Computed values

Compound	Symmetry	Case	Theory	Remark	Result	experimental value
W<sub>4</sub>MoN<sub>5</sub>	No. 8	-	r²SCAN	-	lattice constant a 12.57 Å; lattice constant b 2.859 Å; lattice constant c 5.745 Å; density 14.62 g/cm³; mean distance to the nearest neighbour 2.168 Å; β of the conventional cell 97.17 °	-
CsFe2F7	I4/mcm	-	PBE+U	-	volume 16.3 Å³/atom	-
4H-SiC	-	-	HSE06	-	calculated smallest direct gap 4.405 eV	SiC (3C, F-43m): smallest direct gap 6.0 eV (298 K)
HfTiW<sub>2</sub>Si<sub>4</sub>	No. 6	-	GGA-PBEsol	-	mean distance from the W site to its 7 nearest neighbours 2.545 Å	-
NaMn<sub>7</sub>O<sub>7</sub>F	No. 156	ε_[0001] = +1.6%, uniaxial	GGA-PBE	not the ground state	volume 14.2 Å³/atom	-
D023 HfAl3	I4/mmm	+1% biaxial strain in the (110) plane	LDA (VWN)	-	density of states within about 0.2 eV of the Fermi level 0.283 states/eV per atom	-
Pt3Co5Si8	Cm	-	GGA-PBE	-	mean distance from the Co site to its first shell of neighbours 2.513 Å	-
cubic perovskite YAlO<sub>3</sub>	-	under 15 GPa	GGA-PBE	-	lowest optical phonon at the zone centre (negative if imaginary) 66.30 cm⁻¹; mean electronic relative permittivity 4.611	YAlO3 (orthorhombic distorted perovskite (Pbnm), Pnma) at ambient pressure: electronic permittivity 3.7 (single crystal, along c, 300 K, spectroscopic ellipsometry)
Ga<sub>2</sub>SeS	-	two-dimensional (2D) nanosheet	HSE06	doubtful	electron affinity 3.49 eV	-
In<sub>2</sub>GaN<sub>3</sub>	No. 156	ε<sub>biax</sub> = -4.5% in the (0001) plane	GFN1-xTB (tight binding)	-	energy relative to the unstrained cell 32.18 meV/atom; mean in-plane stress, positive in tension -7.678 GPa	-
GeSi<sub>2</sub>	No. 164	ε<sub>biax</sub> = -1% in the (0001) plane	SevenNet-0 (machine-learned potential)	without LO-TO splitting	highest zone-center phonon frequency 397 cm-1	-
VMoC	No. 156	ε<sub>biax</sub> = +0.5% in the (11-20) plane	optB88-vdW	-	density of states within about 0.2 eV of the Fermi level 0.510 states/eV per atom; mean Fermi velocity 4.424 10⁵ m/s	-
ZrAgZnC<sub>2</sub>	No. 119	under 1.5 GPa	MACE-MPA-0 (machine-learned potential)	without LO-TO splitting	highest zone-center phonon frequency 497 cm-1	-
Zn<sub>2</sub>SeTe	No. 160	-	PET-MAD-S 1.6 (machine-learned potential)	-	lowest optical phonon at the zone centre (negative if imaginary) 52.32 cm⁻¹	-
PtSe<sub>2</sub>	-	two-dimensional (2D) nanosheet, uniaxially strained in-plane by +1%, normal to a shortest lattice vector, remaining dimensions unchanged	GGA-PBEsol	-	electron affinity 4.40 eV	-
Ge<sub>5</sub>SiN<sub>8</sub>	No. 82	-	GGA-PBE	doubtful	formation energy -0.09 eV/atom	-
MgCd<sub>2</sub>ZnS<sub>4</sub>	No. 156	ε_[11-20] = -1.2%, uniaxial	GGA-PBEsol	-	mean transverse strain 0.406 %	-
SnSiSSe3	-	sheet	HSE06	-	calculated band gap 0.66 eV	-
rock-salt GdN	-	ε<sub>biax</sub> = -1.5% in the (001) plane	GGA-PBEsol	-	density 9.741 g/cm³; mean distance to the nearest neighbour 2.426 Å; shortest distance from N to its first shell of neighbours 2.426 Å; longest distance from N to its first shell of neighbours 2.481 Å; strain normal to the (001) plane 0.757 %	unstrained GdN (cubic, Fm-3m): density 9.1 g/cm³ (theoretical density)
Al<sub>4</sub>As<sub>3</sub>Sb	No. 25	-	LDA	doubtful	hole mass (harmonic mean over directions) 0.362 m_e	-
CoNiGeSi	No. 11	ε<sub>biax</sub> = -1% in the (010) plane	GGA-PBEsol	-	longest distance from Ni to its first shell of neighbours 2.724 Å; strain normal to the (010) plane 1.689 %	-
NaBa<sub>4</sub>Bi<sub>3</sub>O	No. 140	-	GGA-PBEsol	-	lattice constant a 8.709 Å; lattice constant c 16.95 Å; density 6.278 g/cm³; mean distance to the nearest neighbour 2.887 Å; shortest distance from Ba to its first shell of neighbours 2.545 Å; longest distance from Ba to its first shell of neighbours 2.545 Å	-
Ba2ZnCoP3	C2/m	-	GGA-PBE	-	net magnetic moment 0.00 μB/atom	-
Au<sub>2</sub>O	No. 224	-	WC	-	bulk modulus 119 GPa	-